DFT results

Crystal; Space group; Method; Volume [Å³ per atom]; experiment
Mo-Fe-Al compound MoFeAl; I4mm; EAM (force field); 14; -
PbBaS2O6; P21/m; PBEsol; 15; -
ZrHf2O6; C222; SevenNet-l3i5 (machine-learned potential); 25; -
GaAlInH9; P3m1; PET-MAD-S 1.6 (machine-learned potential); 11; -
SiO2; C2221; MACE-MPA-0 (machine-learned potential); 16; volume = 15.08 Å³/atom (diffraction)
nickel gallium antimonide (Ni2GaSb); Pmn21; PBEsol; 15; -
cadmium telluride (CdTe); -; AM05; 35; volume = 34.01 Å³/atom (diffraction)
Cu2ICl; P-4m2; PBEsol; 22; -